Calculated properties

When EuZn3In [I4mm, No. 107] is calculated with r²SCAN, the magnetization M is 1.42 μB per atom. When GdTaO4 [P2/c] (+3% shear strain between [010] and [100]) is calculated with PBEsol, the magnetization M is 1.17 μB per atom. Measurements on unstrained GdTaO4 (C2/c) find a saturation moment per atom of 1.147 μB (powder, saturating magnetisation at 2 K and 9 T). We ran r²SCAN on VInSbF6 [P3, No. 143] ((0001) in-plane biaxial strain of +2%, no out-of-plane cell relaxation) and found that its magnetization M is 0.33 μB per atom. When Ce6IrO12 [R-3, No. 148] is calculated with r²SCAN, the magnetization M is 0.16 μB per atom. When CuV2O6 (copper(II) metavanadate) [P-1, No. 2] (uniaxially strained by +0.5% along [001]) is calculated with PBEsol, the magnetization M is 0.11 μB per atom. When LiFeZr2O6 [R3, No. 146] is calculated with PBEsol+SOC, the magnetization M is 0.50 μB per atom. When Co3Al [Fm-3m, No. 225] is calculated with r²SCAN, the magnetization M is 1.21 μB per atom. When NiCu3 [Pm-3m, No. 221] (in the PtCu3 lattice) is calculated with HSE06, the magnetization M is 0.02 μB per atom. When RhCu [Pm-3m, No. 221] is calculated with r²SCAN, the magnetization M is 0.58 μB per atom. When MnFePt2 [I-4m2] is calculated with AM05, the magnetization M is 0.12 μB per atom. We ran HSE12s on Rh2Co3Ni [C2/m, No. 12] (uniaxially strained by +2% along [001]) (remark: doubtful: the cell isn't fully relaxed) and found that its magnetization M is 1.66 μB per atom. When Mn5Pb [Cmmm, No. 65] is calculated with WC, the magnetization M is 0.52 μB per atom. We ran rVV10 on VHfS4 [P-6m2, No. 187] (in the WHfS4 lattice) and found that its magnetization M is 0.15 μB per atom. We ran HSE06 on L12 MnNi3 (biaxial ε∥ = +1.6%, (001) plane) and found that its magnetization M is 1.47 μB per atom. In experiments on unstrained MnNi3 (Cu3Au type (L1_2), Pm-3m), the saturation moment per atom is 1.02 μB. When Mg2Co3Ga [R-3m, No. 166] ((0001) in-plane biaxial strain of +2%, no out-of-plane cell relaxation) is calculated with PBEsol+SOC, the magnetization M is 0.63 μB per atom. We ran mBEEF on hcp cobalt metal [P6_3/mmc, No. 194] (uniaxially strained by -2% along [1-100]) (remark: doubtful: this method may have relaxed the cell to another structure than the given one) and found that its magnetization M is 1.93 μB per atom. Experimentally, unstrained Co (P63/mmc) has a saturation moment per atom of 1.8 μB (saturation magnetization).